Compound & Space group & System & Method & Remark & Result & measured \\
\hline
Sr$_{3}$CaHf$_{2}$Sn$_{2}$O$_{12}$ & P-4, no. 81 & - & MACE-MPA-0 (machine-learned potential) & - & cell volume per atom 13.6 Å³/atom & - \\
SnSb$_{2}$Te$_{4}$ & R-3m, no. 166 & isolated sheet, thickness of 2 layers & GGA-PBE & - & ionisation energy 4.76 eV & - \\
carbon & R-3m, no. 166 & isolated sheet, thickness of 2 layers & vdW-DF-cx & - & vacuum work function 4.49 eV & C (graphene, P63/mmc): work function = 4.6 eV (monolayer) \\
chalcopyrite copper aluminum sulfide & - & substitutional Ga on the Al site ($\mathrm{Ga_{Al}}$), 1/8 substitution & GGA-PBE & - & a 5.356 Å; lattice constant c 10.58 Å; mean dopant–neighbour distance over the 4 closest atoms 2.330 Å; ΔV/V (per-atom volumes) 0.363 % & - \\
tin(IV) selenide & - & neutral Se monovacancy ($\mathrm{V_{Se}}$) in a sheet, 36 atoms per supercell & GGA-PBE & - & vacuum work function 4.93 eV & - \\
Al1 As1 Ga2 In1 Sb3 & Pm, no. 6 & - & PET-MAD-S 1.6 (machine-learned potential) & - & compression modulus 49 GPa & - \\
Ta$_{3}$NbS$_{7}$Se & P3m1, no. 156 & substitutional Cl on the Se site ($\mathrm{Cl_{Se}}$), 1/4 substitution & optB88-vdW & - & DOS near E$_{F}$ (about ±0.4 eV) 0.605 states/eV per atom & - \\
Ni$_{3}$Ga$_{2}$Sb$_{2}$ & C2/m, no. 12 & (110) slab, 3.6 Å thick & GGA-PBE & - & avg. NN distance r$_{NN}$ 2.369 Å; film thickness (nucleus to nucleus) 2.898 Å; shortest interatomic distance d$_{min}$ 2.320 Å & - \\
TaVNb$_{2}$O$_{10}$ & Pm, no. 6 & - & MACE-MPA-0+D3(BJ) (machine-learned potential) & doubtful: it relaxed to a cell whose proportions differ from the given one's by over 8% & cell volume per atom 16.1 Å³/atom & - \\
Sn$_{2}$GeSeTe$_{2}$ & P3m1, no. 156 & (11-20) slab, 8.5 Å thick & r²SCAN & - & theoretical E$_{g}$ (direct) 1.053 eV & - \\
cuprous chloride & - & (110) slab, approximately 9 Å thick, with I on the outermost Cl sites & HSE & - & theoretical E$_{g}$ (direct) 2.015 eV & - \\
α-quartz silicon dioxide & - & (0001) slab, 5.5 Å thick & GGA-PBEsol & - & surface energy 2.37 J m⁻² & SiO2 (quartz, P3121): mean surface energy = 0.78 J/m² (powder) \\
AgScS$_{2}$ & R3m, no. 160 & (11-20) slab, 5.6 Å thick & GGA-PBE & - & ionisation energy 5.65 eV & - \\
gallium(III) nitride & - & (10-10) slab, 8.3 Å thick & PBE0@PBE & - & ionisation energy 6.87 eV & GaN (P63mc): ionisation energy = 7.5 eV (p-type; sum of electron affinity and band gap) \\
Fe$_{3}$Co & Cmmm, no. 65 & (010) slab, 6.0 Å thick & GGA-PBEsol & - & vacuum work function 4.13 eV & - \\
LaCoSi & P4/nmm, no. 129 & - & DFT-LDA & - & net spin moment 0.09 Bohr magnetons per atom & - \\
Sr$_{2}$HfTiO$_{6}$ & I4/m, no. 87 & - & DFT-LDA & doubtful: it includes the strain energy of another functional's geometry & ΔE$_{f}$ -3.60 eV per atom & - \\
PbRu$_{3}$O$_{8}$ & C2/m, no. 12 & substitutional Sb on the Ru site ($\mathrm{Sb_{Ru}}$) (site 2 of 2), 1/6 substitution & GGA-PBEsol & - & DOS near E$_{F}$ (about ±0.4 eV) 0.572 states/eV per atom & - \\
indium(III) arsenide & - & - & MACE-MPA-0 (machine-learned potential) & - & cell volume per atom 29.7 Å³/atom & volume = 27.79 Å³/atom (diffraction) \\
SnGeSiN4 & Cm & Sb substituting for Sn, 1 in 4 & r2SCAN+D3(BJ) & - & theoretical width of the largest electronic gap close to E$_{F}$ 1.407 eV; theoretical energy of the lowest unoccupied state relative to the highest occupied state 0.000 eV & - \\
Na$_{3}$BiO$_{4}$ & I-42m, no. 121 & (100) slab, 7.9 Å thick & DFT-LDA & doubtful: it includes the strain energy of another functional's geometry & surface energy 0.90 J m⁻² & - \\
potassium chloroplatinite & P4/mmm, no. 123 & neutral Pt monovacancy ($\mathrm{V_{Pt}}$), 28 atoms per supercell & GGA-PBEsol & - & total spin moment per cell 2.001 Bohr magnetons; maximum local spin moment 0.365 Bohr magnetons & - \\
TiMoC & P3m1, no. 156 & (11-20) slab, 4.5 Å thick & GGA-PBE & - & DOS near E$_{F}$ (about ±0.2 eV) 0.867 states/eV per atom & - \\
MoSi$_{3}$C$_{4}$ & P3m1, no. 156 & (11-20) slab, 6.2 Å thick & rev-vdW-DF2 & doubtful: the gap is so narrow that the bands may be crossed or inverted & theoretical E$_{g}$ (direct) 0.154 eV & - \\
InAlO$_{3}$ & P6$_{3}$/mmc, no. 194 & neutral Al monovacancy ($\mathrm{V_{Al}}$), 30-atom supercell, elemental reference states & RPBE & - & defect formation enthalpy ΔH$_{f}$ 10.62 eV & - \\
titanium(IV) sulfide & I-42d, no. 122 & (110) slab, 5.7 Å thick & GGA-PBEsol & doubtful: the cells may differ in a second way, such as a distortion that only some of them made, so their differences needn't come from the stated change & surface energy -0.08 J m⁻² & - \\
Ge3C & P3m1 & - & GFN1-xTB (tight binding) & - & DOS near E$_{F}$ (about ±0.4 eV) 0.105 states/eV per atom & - \\
CoNi$_{2}$Si$_{6}$ & Immm, no. 71 & neutral native Co interstitial ($\mathrm{Co_{i}}$), 36 atoms per supercell & GGA-PBEsol & - & DOS near E$_{F}$ (about ±0.4 eV) 0.205 states/eV per atom & - \\
CoAuSi$_{2}$ & Pmc2$_{1}$, no. 26 & (110) slab, 9.0 Å thick & DFT-LDA & - & DOS near E$_{F}$ (about ±0.2 eV) 0.391 states/eV per atom & - \\
BaPtZnGa & R3m, no. 160 & neutral antisite Ga on the Pt sublattice ($\mathrm{Ga_{Pt}}$), 32 atoms per supercell & GGA-PBE & doubtful & DOS near E$_{F}$ (about ±0.4 eV) 0.541 states/eV per atom & - \\
L10 FeNi & - & - & MEAM (force field) & - & compression modulus 180 GPa & - \\
CdZnSeTe & R3m, no. 160 & - & Stillinger-Weber (force field) & - & cell volume per atom 28.1 Å³/atom & - \\